Computed values

Pd, at 2 GPa; GGA-PBEsol; e-ph coupling constant 0.337; average distance an electron travels between collisions at 300 K 7.802 nm
NbSe (Pm3̄m, no. 221); r²SCAN; atomic volume 21.3 Å^3/atom
B₃N₂P (I4̄m2, no. 119), +2% biaxial strain in the (100) plane; MACE-MPA-0+D3(BJ) (machine-learned potential); total energy per atom referenced to zero strain 9.215 meV per atom; average in-plane stress (σ_xx + σ_yy)/2 (tensile > 0) 9.900 GPa
half-Heusler SnNiTi (F4̄3m, no. 216), at 2.5 GPa; r²SCAN; average electron effective mass 0.77 mₑ [experiment: SnNiTi (half-Heusler, F-43m): electron mass 1.9 m_e (polycrystal, 1.3e+19 carriers per cm³, 298 K, density-of-states, derived from Seebeck coefficient and carrier density, minor Ti6Sn5 and Sn phases, Seebeck and Hall)]
NbTiHfN₃ (I4mm, no. 107); r²SCAN; atomic volume 10.7 Å^3/atom
defect chalcopyrite ZnGa2Te4 (I-4); PET-OMAD-S (machine-learned potential); elastic stiffness c44 27.90 GPa; highest Γ-point phonon frequency of the simulation cell 212.8 1/cm; ν (Hill average) 0.240; aggregate compressional wave velocity V_P 3.243 km s⁻¹; isotropic aggregate V_S 1.896 km s⁻¹; elastic Debye temperature θ_D 202.6 K
wurtzite CdS (P63mc), +1.5% biaxial strain in the (0001) plane; GGA-PBE; atomic volume 26.4 Å^3/atom [experiment: unstrained CdS (P63mc): volume 25.12 Å³/atom (diffraction)]
Mo, +4.5% shear strain between [001] and [110]; WC; calculated E_gap 0.00 eV [experiment: unstrained Mo (Im-3m): band gap 0 eV (a metal, no gap)]
GaB₂N₂P (P3m1, no. 156); LAK; atomic volume 10.0 Å^3/atom
rhombohedral LaAlO3 (R-3c), at 1.5 GPa; HSE06@PBE; calculated E_gap 5.91 eV [experiment: LaAlO3 (R-3c) at ambient pressure: band gap 5.6 eV (single crystal, optical measurement)]
3C-SiC (F4̄3m, no. 216); GGA-PBEsol (remark: without LO-TO splitting); top zone-centre optical mode 789 1/cm [experiment: highest zone-centre phonon 797.5 cm⁻¹ (3C (zinc blende), 292 K, FTIR reflectance)]
Ti₃W₅ (R32, no. 155); EAM (force field); elastic stiffness c44 105.2 GPa; ν (Hill average) 0.327; aggregate compressional wave velocity V_P 4.863 km s⁻¹; isotropic aggregate V_S 2.463 km s⁻¹; elastic Debye temperature θ_D 317.7 K
BN (F-43m), at 16 GPa; HSE; calculated E_gap 6.01 eV [experiment: BN (zincblende, F-43m) at ambient pressure: band gap 6.4 eV (300 K, indirect)]
LiI (P63mc); LDA; calculated E_gap 4.33 eV [experiment: LiI (P63mc): optical gap 6.12 eV (film, exciton spectrum)]
ZnCd₂Te₃ (I4̄m2, no. 119); GGA-PBEsol (remark: without LO-TO splitting); top zone-centre optical mode 174 1/cm
CaF2 (Fm-3m), +1% uniaxial strain along [001]; HSE06@PBE; calculated E_gap 9.43 eV [experiment: unstrained CaF2 (Fm-3m): band gap 11.8 eV]